DFT results

formula, symmetry, case, experiment, method, remark, calculated energy gap [eV]
SO₂, Aea2, "+1.6% strain along the [100] axis, no transverse cell relaxation", -, r²SCAN+D3(BJ), -, 2.87
H₄Hg₂As₂BrCl, Pmm2, -, -, LDA, -, 1.81
Sr₂SnSb₂, Immm, -, -, r2SCAN, -, 0.00
2H-SnS₂, -, under +3.6% shear between [11̄00] and [112̄0], "unstrained SnS2 (CdI2 type, P-3m1): band gap = 2.21 eV (indirect, optical absorption)", GLLB-SC, -, 2.54
NaLiSc₂S₄, P3m1, at 4 GPa, -, sX-LDA, -, 2.05
CrRhNi₂, F222, "biaxially strained by +2.4% in the (001) plane, cell otherwise fixed", -, mBEEF, -, 0.00
CaPbZn₂O₂S₂, P3m1, -, -, HSE06, -, 3.40
Ag₂HgSnS₂Se₂, Cm, -, -, B3PW91, -, 0.97
1T-TiTe₂, -, -1% (112̄0) biaxial strain, "unstrained TiTe2 (P-3m1): band gap = 0 eV (metallic, no gap)", optB88-vdW, -, 0.00
MnFe₃PtNi, Pmm2, at 2.5 GPa, -, HSE06, -, 0.00
TaW₂Al, Fm3̄m, -, -, HSE06, -, 0.00
Sr2YScAg4Zn4, C2/m, +2.25% shear strain between [001] and [010], -, r2SCAN, -, 0.00
CsBrF6, R-3m, -, -, PBE0, -, 6.01
LaNiRuSi₂, P4/nmm, -, -, vdW-DF, -, 0.00
α-SnSe, -, under uniaxial strain of -0.75% in the [001] direction, "unstrained SnSe (orthorhombic (GeS-type, Pnma)): band gap = 0.99 eV (single crystal, 20 K, x-polarised optical absorption)", r²SCANh, -, 1.28
Rb₂TeCl₄Br₂, I4/mmm, "+1.6% strain along the [110] axis, no transverse cell relaxation", -, HSE06, -, 3.01
Ni₆IrPt, P4/mmm, with the lattice vectors of Rh₆IrPt, -, PBEsol, -, 0.00
Fe3Pt2Co5, P4/mmm, -, -, PBEsol+DMFT, -, 0.00
HfZr3Se6Te2, P3m1, -, -, TPSS, -, 0.00
C₄H₈I₄Sn, P4̄2₁c, +1.5% (110) biaxial strain, -, r²SCAN+D3(BJ)-ATM, -, 3.35
Kr, Fm-3m, -, "Kr (solid, Fm-3m): band gap = 11.6 eV (single crystal)", HSE06+D3, -, 8.65
ZrNiSi₃, Cmmm, -, -, AM05, -, 0.00
MgSn2I6, C2/m, -, -, r²SCAN+rVV10, -, 2.33
La₂MnZnAs₂O₂, P4̄m2, -, -, PBEsol+DMFT, -, 1.00
HoSb₂O₄I, P4/mmm, -, -, r2SCAN, -, 0.99
SrMoO₃, Imma, "biaxially strained by +1.6% in the (001) plane, cell otherwise fixed", -, LDA, -, 0.00
CSe₂, P4₂/mnm, -, -, HSE06+D3, -, 3.25
SiGe3N4O2, P1, -, -, PBEsol, -, 3.27
MoNiAg₂Al₆, Amm2, -, -, HSE06, -, 0.00
GeSnSTe, P4/mmm, -, -, r2SCAN, -, 0.00
Cs₂TeCl₂Br₄, I4/mmm, -, -, HSE06, -, 2.92
Sc₂CS, R3̄m, -, -, HSE06, doubtful, 0.24